DFT results

According to HSE06, AgIn (P6₃/mmc, no. 194) has a V/N of 23.2 Å3/atom.
At the r2SCAN+D3(BJ) level, Zr₃S₃Se₂Te (R3, no. 146) shows a V/N of 25.3 Å3/atom.
At the HSE06 level, Hf₄C₃N (Cmmm, no. 65) shows a calculated bandgap energy of 0.00 eV.
At the WC level, zinc blende Si₀.₅Ge₀.₅ (+2.4% biaxial strain in the (111) plane) shows an elastic strain energy of 14.05 meV atom⁻¹ and an average in-plane stress (σxx + σyy)/2 (tensile > 0) of 4.237 GPa.
According to r2SCAN+rVV10, ZrWS3Te (P3m1) has a ΔHf of -0.92 eV per atom.
At the r2SCAN level, Pt2SnPb (P-6m2) shows a V/N of 21.2 Å3/atom.
According to HSEsol, SiRu2O6 (P-31m) has a near-Fermi-level density of states (DOS, window half-width ≈ 0.2 eV) of 0.283 states/eV per atom, a spin polarization near EF of 76.84 % and a maximum local spin moment of 0.769 μB.
At the PBEsol level, NiCu₅Sn₂ (Amm2, no. 38) shows a lowest zone-centre optic mode frequency (negative when imaginary) of 84.98 cm-1, an EPC constant λ of 0.313 and an electronic mean free path ℓ at 300 K of 10.48 nm.
At the PBEsol level, ordered GaAs₀.₅P₀.₂₅Sb₀.₂₅ (I-4, no. 82) shows a Vickers hardness (empirical model) of 6.262 GPa, a polycrystalline longitudinal sound velocity of 4.866 km s⁻¹, a transverse elastic wave velocity in the polycrystal of 2.831 km s⁻¹ and an elastic-constant Debye temperature TD of 327.3 K.
At the HSE12 level, ZrCu₂Sn (Fm-3m, no. 225) shows a near-Fermi-level density of states (DOS, window half-width ≈ 0.2 eV) of 0.319 states/eV per atom, a mean magnitude of the group velocity on the Fermi surface of 6.099 10⁵ m/s, a G_VRH of 37.78 GPa, an aggregate Young's modulus Y (VRH) of 103.0 GPa, a c11 of 159.2 GPa and a c12 of 108.8 GPa.
At the LDA (VWN) level, Mo2SSe2Te (Pm) (remark: doubtful) shows a me* of 0.64 m_e.
According to PBEsol, CsVCl6 (R-3) has a V/N of 26.7 Å3/atom.
At the rVV10 level, Sn2Se2S (Pm) shows a V/N of 26.1 Å3/atom.
At the optB88-vdW level, Mg₃Ti₂Ru (P4/mmm, no. 123) shows a near-Fermi-level density of states (DOS, window half-width ≈ 0.2 eV) of 1.044 states/eV per atom.
According to rMS-RPBEl, LaAg4Al2 (I4/mmm) has a V/N of 19.3 Å3/atom.
According to r2SCAN+D3(BJ), BiInSe₃ (R3m, no. 160) has a lattice parameter a of 4.046 angstrom, a c-axis length of 28.75 angstrom, a crystal density of 6.853 g/cc and a mean nearest-neighbor separation of 2.784 angstrom.
According to PET-MAD-S 1.6 (machine-learned potential), Ca₃SbBr₃ (Pm-3m, no. 221) has a lowest zone-centre optic mode frequency (negative when imaginary) of 47.35 cm-1, a Tr(κL)/3 at 300 K of 2.433 W/m-K and a direction-averaged lattice contribution to the thermal conductivity at 300 K with every element isotopically pure of 2.457 W/m-K.
At the r2SCAN level, Cs₅AuI₄ (I4/mmm, no. 139) shows a V/N of 57.2 Å3/atom.
According to LDA, B2 TiRu (Pm-3m) (+2.25% shear strain between [001] and [110]) (remark: without LO-TO splitting) has a highest Γ-point phonon frequency of 244 cm-1.
At the SevenNet-l3i5 (machine-learned potential) level, TiNbCo₄Al₂ (Pmm2, no. 25) (remark: without LO-TO splitting) shows a highest Γ-point phonon frequency of 394 cm-1.
At the HSE06 level, ordered In₀.₂₅Al₀.₇₅P₀.₅Sb₀.₅ (Cm, no. 8) (+2% biaxial strain in the (001) plane, other dimensions held) shows a lowest zone-centre optic mode frequency (negative when imaginary) of 60.11 cm-1.
According to r2SCAN, LiTaIrAl (F-43m, no. 216) (+1.5% biaxial strain in the (001) plane) has a calculated bandgap energy of 0.58 eV.
Measurements on unstrained NbS2 (P63/mmc) find a band gap of 0 eV (a metal, no gap). At the GAM level, 3R-NbS₂ (R3m, no. 160) (+3% shear strain between [11-20] and [0001]) shows a calculated bandgap energy of 0.00 eV.
According to r2SCAN, Sr₂IrZn (Amm2, no. 38) has a calculated bandgap energy of 0.00 eV.